formula & space group & system & theory & remark & result & measured \\
\hline
BaSrSe₂O₈ & P-3m1 & - & PBEsol & - & shear modulus (Hill average) 15.72 GPa; Young's modulus (Hill average) 42.49 GPa; elastic constant C11 73.07 GPa; elastic constant C12 40.07 GPa; elastic constant C13 32.71 GPa; elastic constant C33 71.11 GPa & - \\
KZnP & P6$_3$/mmc, #194 & - & PET-OMat-S (machine-learned potential) & - & mean lattice thermal conductivity at 300 K 5.051 W/(m K); lattice thermal conductivity across the c axis at 300 K 6.532 W/(m K); lattice thermal conductivity along the c axis at 300 K 2.090 W/(m K); mean lattice thermal conductivity at 300 K with a single isotope of each element 5.220 W/(m K) & - \\
Hf$_3$ZrGe$_4$Sb$_4$ & I4mm, #107 & 2 GPa & PBEsol & without LO-TO splitting & highest zone-center phonon frequency 232 cm-1 & - \\
H$_2$HgNCl & Pmma, #51 & under uniaxial strain of +1% in the [010] direction, other dimensions fixed & optB86b-vdW & - & computed smallest direct gap 2.652 eV & - \\
HfIn$_2$Tl & I-4m2, #119 & - & OFR2 & - & volume 22.1 Å³/atom & - \\
ScTiAl$_6$ & Fm-3m, #225 & - & r²SCAN & - & volume 16.2 Å³/atom & - \\
MgLa$_2$Y & P4mm, #99 & -0.8% biaxial strain parallel to (001) & HSE06 & - & density of states within about 0.2 eV of the Fermi level 1.025 states/eV per atom; mean Fermi velocity 2.957 10⁵ m/s; energy relative to the unstrained cell 0.673 meV/atom; mean in-plane stress, positive in tension -0.310 GPa & - \\
18R-ZnS & R3m & - & HSE12 & - & computed smallest direct gap 3.765 eV & ZnS (β, F-43m): band gap = 3.6 eV (0 K) \\
zircon-type yttrium arsenate & - & - & PBEsol & - & volume 13.2 Å³/atom & volume = 12.40 Å³/atom (diffraction) \\
CaSn$_2$Se$_3$ & Immm, #71 & +0.75% shear, axes [001] and [010] & PBEsol & - & lowest optical phonon at the zone centre (negative if imaginary) 57.74 cm⁻¹ & - \\
VTaMoRu & P4mm, #99 & - & MS0 & - & density of states within about 0.2 eV of the Fermi level 0.355 states/eV per atom; mean Fermi velocity 4.032 10⁵ m/s & - \\
Ba$_2$SiS$_2$Se$_2$ & P2$_1$/m, #11 & - & DD-RSH-CAM & - & computed band gap 4.40 eV & - \\
LaAlSeS & Pm, #6 & - & PBEsol & - & shear modulus (Hill average) 39.91 GPa; Young's modulus (Hill average) 100.1 GPa; Poisson's ratio (Hill average) 0.254; longitudinal speed of sound in a polycrystal 4.902 km/s; transverse speed of sound in a polycrystal 2.817 km/s & - \\
MgPt$_2$In & Pmm2, #25 & - & HSE06 & - & computed band gap 0.00 eV & - \\
Y$_2$Zr$_2$Ir$_4$AlGa & C222, #21 & - & HSE06 & - & volume 19.7 Å³/atom & - \\
Li2GeSe3 & Cc & - & HISS & doubtful & mean electron effective mass 0.91 m_e & - \\